W2Mo2S5Se3 [Pm], +2.4% uniaxial strain along [100], other dimensions held
functional: DFT-LDA
calculated bandgap energy: 0.75 eV

trigonal O4SiTi [P-3m1, #164]
functional: HSE06 hybrid DFT
calculated Eg (direct): 4.806 eV

W2O3S3 [Cmm2]
functional: PBE+D3(BJ)
V/N: 22.4 A^3/atom

hexagonal MoN2Zr [P-6m2, #187], (0001)-plane biaxial strain: +0.5%
functional: r2SCAN meta-GGA
lowest optical phonon frequency at Γ (imaginary shown as negative): 110.5 cm^-1

Ca2ScVO6 [I4/m], -1% biaxial strain in the (001) plane
functional: SevenNet-0 (machine-learned potential)
total energy per atom referenced to zero strain: 1.762 meV atom⁻¹
mean in-plane normal stress in the tension-positive convention: -2.434 GPa

CaCdCl4, two-dimensional crystal, uniaxial strain εyy = -3%, y in-plane and ⊥ shortest lattice vector
functional: DFT (PBE)
E_vac − E_VBM: 8.07 eV

PF5 [P63/mmc], +6.75% shear strain between [1-100] and [0001]
functional: HSE06@PBE
calculated Eg (direct): 10.09 eV

tetragonal HfO6Zr2 [I4/mmm, #139], at 3 gigapascals
functional: PET-OMat-S (machine-learned potential)
V/N: 10.9 A^3/atom

rutile TiO2 [P42/mnm], +0.75% shear strain between [100] and [001]
functional: PW91
remark: doubtful
me*: 0.82 mₑ
experimental value: unstrained TiO2 (anatase, I41/amd): electron mass 1 m_e (smallest effective mass, slightly oxygen-deficient)

L12 NbZn3 [Pm-3m]
functional: DFT (PBE)
V/N: 15.3 A^3/atom
experimental value: volume 15.22 Å³/atom (diffraction)

hexagonal CSi [P63/mmc, #194]
functional: PET-MAD-S 1.6 (machine-learned potential)
relative energy E_rel (reference: R3m structure): 887.4 meV atom⁻¹

orthorhombic CoRu7 [Cmmm, #65], at the lattice parameters of Fe7Co
functional: DFT (PBE)
magnetic moment: 0.13 μ_B/atom

spinel MgRh2O4 [Fd-3m], -2% uniaxial strain along [001]
functional: DFT (PBE)
calculated Eg (direct): 1.073 eV

monoclinic Al5C6Zr [C2/m, #12]
functional: MACE-MPA-0 (machine-learned potential)
V/N: 10.6 A^3/atom

MgIn2S4 [Fd-3m]
functional: BLYP
calculated Eg (direct): 1.831 eV

trigonal BInNP [P3m1, #156], (0001)-plane biaxial strain: -0.8%
functional: DFT (PBEsol)
a-axis length: 3.313 Å
unit cell dimension c: 5.691 Å
density ρ: 5.237 g/cc
average nearest-neighbor distance: 1.810 Å
smallest first-neighbour distance of boron: 1.533 Å
distance from B to its farthest first-shell neighbor: 1.533 Å

hexagonal Mo2N3V [P-6m2, #187]
functional: DFT-LDA
ΔHf: -1.05 eV atom⁻¹

orthorhombic GaIn3PSb3 [Pmm2, #25]
functional: PET-OMAD-S (machine-learned potential)
arithmetic mean of the Voigt and Reuss shear moduli: 22.17 GPa
VRH Young's modulus: 57.42 GPa

rhombohedral CHf7N6 [R-3m, #166], (0001)-plane biaxial strain: -1%
functional: PET-OMat-S (machine-learned potential)
V/N: 11.7 A^3/atom

tetragonal Ga8Mn4Y [I4/mmm, #139]
functional: DFT (PBE)
magnetic moment: 0.67 μ_B/atom

rhombohedral La2O6Te [R-3, #148]
functional: DFT (PBE)
density ρ: 6.072 g/cc

MgHg3ZnTe5 [Imm2], +1.5% biaxial strain in the (100) plane
functional: DFT (PBEsol)
a-axis length: 4.485 Å
lattice constant b: 4.612 Å
unit cell dimension c: 32.40 Å
density ρ: 6.589 g/cc
average nearest-neighbor distance: 2.772 Å
smallest first-neighbour distance of zinc: 2.670 Å

YSc2N3 [Cmcm], -0.75% uniaxial strain along [010]
functional: DFT (PBE)
remark: without LO-TO splitting
highest-frequency Γ mode without LO–TO splitting: 599 cm^-1

trigonal IMgPZn [P3m1, #156]
functional: DFT (PBEsol)
calculated bandgap energy: 0.77 eV